(1 3 2) MnFe3O5 surface (space group Cmcm), outermost layer O (out of FeO), subsurface Fe (out of FeO) and O, from the bulk band edges / r2SCAN+U / electron affinity (EA) 3.29 eV
Ba2HfS4 (space group I4/mmm), neutral S vacancy, site 4e at 0 0 0.16, S-rich / r2SCAN+rVV10 / formation energy before relaxation 4.16 eV / change in total magnetization 0.0 μ_B
silicon(IV) sulfide (space group P2_1/c), neutral V(S), site 4e at 0.25 0.14 0.49, S-rich / r2SCAN+rVV10 / formation energy before relaxation 3.46 eV / change in total magnetization 0.0 μ_B
β-trisilicon tetranitride (space group P6_3/m), Si(N)–Ge(Si) center / DFT-HSE06 (remark: Ge_Si–Si_N(0) can rearrange into a lower defect; Ge_Si–Si_N can rearrange into a lower defect) / E_bind (neutral pair from neutral constituents, positive if bound) 1.79 eV
BaAgSeI (space group R-3m) / r2SCAN+rVV10 / energy of exfoliation 11.1 meV/Å^2 / exfoliation energy 26 meV per atom / single-layer ionisation potential 6.49 eV / electron affinity E_EA of the free-standing monolayer 4.51 eV
Fe0.125Ge0.875Se2 (space group I-42d), random solid solution / r2SCAN+rVV10 / mean Ge–Se NN distance 2.37 angstrom / mean Fe–Se NN distance 2.33 angstrom
Ag2GaAlSe4 (space group I-4), Si(Ga), in the growth that favours it most / r2SCAN+rVV10 with HSE06 band edges / energy of formation for net charge +1 with the electron chemical potential at the VBM -0.36 eV / energy of formation for net charge 0 with the electron chemical potential at the VBM 1.50 eV / energy of formation for net charge -1 with the electron chemical potential at the VBM 3.38 eV
ZnTe (space group F-43m), interstitial Te / r2SCAN+rVV10 with HSE06 band edges / (+1/0) charge transition level above the VBM 0.35 eV / (+1/0) charge transition level below the CBM 1.97 eV
Ba2ZnO3 (space group C2/c), K(Ba), site 8f at 0.23 0.21 0.35, in the growth that favours it most / r2SCAN with HSE06 band edges (remark: further charges may be stable) / energy of formation for net charge +1 with the electron chemical potential at the VBM 1.62 eV / energy of formation for net charge -1 with the electron chemical potential at the VBM 1.34 eV
HfTaSn (space group I4/mmm), (110) surface, ending in half a plane of Ta over HfSn / DFT-r2SCAN / surface energy 1.75 J/m^2
(1 0 -2) CoInTiS3 surface (space group P2_1/m), outermost layer S (out of TiS), subsurface Ti (out of TiS) and InS, from the bulk band edges / DFT-r2SCAN / electron affinity (EA) 4.57 eV
spinel Mn ferrite / r2SCAN+U / volume 11.1 Å3/atom; vs expt.: volume = 10.96 Å³/atom (diffraction)
wurtzite GaN (space group P63mc), C on Ga's site next to Cd on Ga's site / DFT-HSE06 / (+1/0) charge transition level above the VBM 0.94 eV / (+1/0) charge transition level below the CBM 2.26 eV
CaNi4O8 (space group R-3m), (01-12) surface, ending in O over O and 2 Ni, from the bulk band edges / r2SCAN+U / electron affinity (EA) 5.95 eV
(0001) Sc9Ga3O2 surface (space group P-3m1), outermost layer Sc3Ga, subsurface O / DFT-r2SCAN / surface energy 1.33 J/m^2
(1 1 0) Cu2CdSnTe3Se surface (space group Cm), outermost layer half a layer of Cd, subsurface Te / r2SCAN+rVV10 / γ_avg 0.54 J/m^2 / tensile surface stress averaged over both faces and all in-plane directions 0.0 N/m
monoclinic zirconium oxide (space group P2_1/c), N(O)–Ge(Zr) center / DFT-HSE06 / μ_spin(q = +4) 1 μ_B / μ_spin(q = +3) 0 μ_B / μ_spin(q = +1) 0 μ_B / μ_spin(q = -1) 0 μ_B / μ_spin(q = -3) 0 μ_B
CdO0.023Se0.977 (space group P6_3mc), random solid solution / DFT-HSE06 / calculated E_gap 1.49 eV
(0 0 1) Mn2FeAl3 surface (space group P4/mmm), outermost layer Mn, subsurface Al and Mn and, on the other side, outermost layer Al, subsurface Fe / DFT-r2SCAN / γ_avg 2.25 J/m^2 / tensile surface stress averaged over both faces and all in-plane directions 0.0 N/m
(0 1 0) Zr2Ni7 surface (space group C2/m), outermost layer 2 Ni, subsurface 2 Ni and 2 Ni and, on the other side, outermost layer Zr2Ni, subsurface 2 Ni / DFT-r2SCAN / γ_avg 2.47 J/m^2 / tensile surface stress averaged over both faces and all in-plane directions 0.8 N/m
lead orthophosphate (space group C2/c) / r2SCAN+rVV10 / calculated electronic band gap of a single layer 4.09 eV / calculated minimum direct band gap of the monolayer 4.33 eV / calculated energy gap of an isolated layer including spin–orbit effects 3.75 eV
Te4O9 (space group R-3), V(Te), site 18f at 0.02 0.28 0.58, in equilibrium with the phases into which the crystal would decompose / r2SCAN+rVV10 with HSE06 band edges (remark: further charges may be stable) / energy of formation for net charge +4 with the electron chemical potential at the VBM 2.68 eV / energy of formation for net charge +3 with the electron chemical potential at the VBM 2.38 eV / energy of formation for net charge +2 with the electron chemical potential at the VBM 2.86 eV / energy of formation for net charge +1 with the electron chemical potential at the VBM 3.99 eV / energy of formation for net charge 0 with the electron chemical potential at the VBM 5.19 eV / energy of formation for net charge -1 with the electron chemical potential at the VBM 7.48 eV
Mn2CrSe6 (space group C2/m) / r2SCAN+rVV10 / net magnetic moment of the monolayer 8.36 μB per formula unit / layer thickness d (between outermost atomic centres) 2.94 angstrom / single-layer strain on separation from the parent crystal -1.3 % / bulk layer spacing d 5.94 angstrom / shortest interlayer contact distance d_min 3.67 angstrom
yttrium(III) oxide (space group Ia-3), diffusion of interstitial Cl, bixbyite, q=+1 / DFT-r2SCAN / migration barrier for 3D percolation 1.58 eV
cinnabar (HgS) (space group P3221), Ag on Hg's site / r2SCAN+rVV10 with HSE06 band edges / E_ZPL (electron capture, initial charge 0) 1.46 eV / relaxation energy E_rel (electron capture, initial charge 0) 0.30 eV / average phonon energy for electron capture in charge state 0 21 meV / lower-bound Huang-Rhys factor for capture of an electron by the defect with charge 0 14.6 / classical barrier for nonradiative electron capture in the 0 charge state 1.11 eV / PL peak position for radiative electron capture by the 0 charge state 1.16 eV
(1 1 1) orthorhombic germanium(IV) sulfide surface (space group Fdd2), outermost layer S, subsurface S and 2 S, from the bulk band edges / DFT-HSE06 / IP 6.96 eV
ZrV2Ga4 (space group I4/mmm), (101) surface, ending in 2 Ga over V / DFT-r2SCAN / local magnetic moment of the topmost V atoms 1.85 μ_B
Sc3RhC4 (space group C2/m), (001) surface, ending in Sc over Rh and, on the other side, ending in 2 C over 2 Sc, 2 C and Sc / DFT-r2SCAN / γ_avg 1.76 J/m^2 / tensile surface stress averaged over both faces and all in-plane directions 0.3 N/m
bixbyite In2O3 (space group Ia-3), C on O's site next to interstitial F / DFT-HSE06 (remark: C_O–F_i(+2) can rearrange into a lower defect; F_i can rearrange into a lower defect) / E_bind (Fermi level at the conduction band minimum, positive if bound) 0.90 eV / E_bind (neutral pair from neutral constituents, positive if bound) 2.51 eV
Ag4HgGe2S7 (space group Cc), F on S's site, site 4a at 0.39 0.19 0.61, in the growth that favours it most / r2SCAN with HSE06 band edges / defect formation energy E^f for a mid-gap Fermi level 0.41 eV
(1 1 0) Na2LiGaAs2 surface (space group Cmce), outermost layer Na, subsurface As and Li, from the bulk band edges / DFT-r2SCAN / IP 4.10 eV
MgHgO2 (space group R-3m), V(Mg) / r2SCAN with HSE06 band edges (remark: further charges may be stable) / (−1/−2) charge transition level above the VBM 1.63 eV / (−1/−2) charge transition level below the CBM 1.58 eV